Computed values

According to r2SCAN+D3(BJ), wurtzite magnesium oxide (space group P6_3mc) (ε_biax = +1% in the (10-10) plane) has an average volume per atom of 12 Å³ per atom. Experiment gives unstrained MgO (Fm-3m) a volume of 9.35 Å³/atom (300 K, diffraction).

At the SevenNet-0 (machine-learned potential) level, hexagonal cadmium telluride (ε_biax = -1% in the (0001) plane) shows an average volume per atom of 36 Å³ per atom. Experimentally, unstrained CdTe (F-43m) has a volume of 34.01 Å³/atom (diffraction).

At the PBEsol level, PdCoSi (space group Pm) shows an E_f of -0.6 eV atom⁻¹.

According to MACE-MPA-0 (machine-learned potential), Zn2SSe (space group P3m1) (ε_biax = +2% in the (0001) plane) has an average volume per atom of 23 Å³ per atom.

At the GFN1-xTB (tight binding) level, HfSi5C6 (space group P3m1) (remark: doubtful) shows an electron effective mass m* of 8.35 mₑ.

At the PBE level, BaCaMg2O4 (space group P4/mmm) shows a hole effective mass (harmonic mean over directions) of 0.951 mₑ.

According to LAK, Hf2TiCN2 (space group Imm2) (ε_biax = +0.75% in the (001) plane) has a density of states within about 0.2 eV of the Fermi energy of 0.307 states/eV per atom.

At the CHGNet 0.3.0 (machine-learned potential) level, alpha-cesium tin bromide shows an average volume per atom of 42 Å³ per atom.

According to PBE, InLi3O2 (space group R-3m) has an average volume per atom of 16 Å³ per atom.

According to PBEsol, YbC6 (space group P63/mmc) (-2.25% biaxial strain in the (0001) plane) has a lowest optical-branch frequency at the BZ center (negative for an imaginary mode) of 56.60 cm⁻¹.

According to LDA, cadmium chloride (space group R-3m) (ε_biax = +3% in the (0001) plane) has an average volume per atom of 24 Å³ per atom. In the lab, unstrained CdCl2 (R-3m) shows a volume of 24.94 Å³/atom (diffraction).

At the PET-OMat-S (machine-learned potential) level, Li2SnWTe6 (space group R3) shows a modulus of rigidity (Hill average) of 4.62 GPa, a modulus of elasticity (Hill average) of 12.47 GPa, a second-order elastic constant C11 of 27.79 GPa, a second-order elastic constant C12 of 18.60 GPa, a second-order elastic constant C13 of 6.40 GPa and a second-order elastic constant C33 of 15.96 GPa.